DFT results

PET-OMat-S (machine-learned potential) gives H₂PbSnV₂ [Pmm2] (remark: without LO-TO splitting) a highest Γ-point phonon frequency of 1141 cm^-1. SCAN gives zircon-type hafnium silicate ([110], [001] shear strain component = +4.5%) a calculated band-gap energy of 5.90 eV. When unstrained HfSiO4 (amorphous) is measured, the band gap is 6.0 eV. DFT (LDA) predicts that a freestanding sheet of GST124 (+4% uniaxial strain along the shortest lattice vector, other dimensions fixed) (remark: doubtful) has a CBM depth below vacuum of 4.90 eV. SevenNet-l3i5+D3(BJ) (machine-learned potential) predicts that Li₂N₂Sn [P3̄m1] has a lowest zone-centre optic mode frequency (negative when imaginary) of 262.9 cm^-1. MACE-MPA-0 (machine-learned potential) predicts that Al₂P₃Sb [P3m1] has a lowest zone-centre optic mode frequency (negative when imaginary) of 28.61 cm^-1. GFN1-xTB (tight binding) gives Al₅As₂P₃ [I4̄m2] a bulk modulus K of 69 GPa. DFT-PBEsol predicts that FeMnNi₆ [P4/mmm] (pressure: 5 GPa) has a volume per atom of 10.5 Å³/atom. DFT-PBEsol gives HfO₄V [R3̄m] (fixed HfSnO₄ cell) a DOS within ~0.2 eV of EF of 0.559 states/eV per atom, a spin polarization P close to the Fermi level of 100 % and a highest spin magnetic moment among all atomic sites of 1.149 Bohr magnetons. DFT-PBEsol gives cubic titanium dioxide [Fm3̄m] a calculated minimum direct band gap of 1.851 eV. When TiO2 (anatase, I41/amd) is measured, the smallest direct gap is 3.98 eV (experiment quoted from earlier work). DFT-r2SCAN gives Al₂In₃N₇Sc₂ [R3m] a volume per atom of 11.1 Å³/atom. GFN1-xTB (tight binding) gives nickel disilicide [Fm3̄m] (ε_[001] = -4.5%, uniaxial) a lowest zone-centre optic mode frequency (negative when imaginary) of 146.5 cm^-1. DFT-PBEsol gives B2 CdSc [Pm3̄m] a density of 6.202 g/cm3, an avg. NN distance rNN of 3.014 Å, a unit-cell parameter a of 3.480 Å and an average Cd-site bond length (8 nearest neighbors) of 3.014 Å. When it is measured, a = 3.513 Å (CsCl type, 298 K).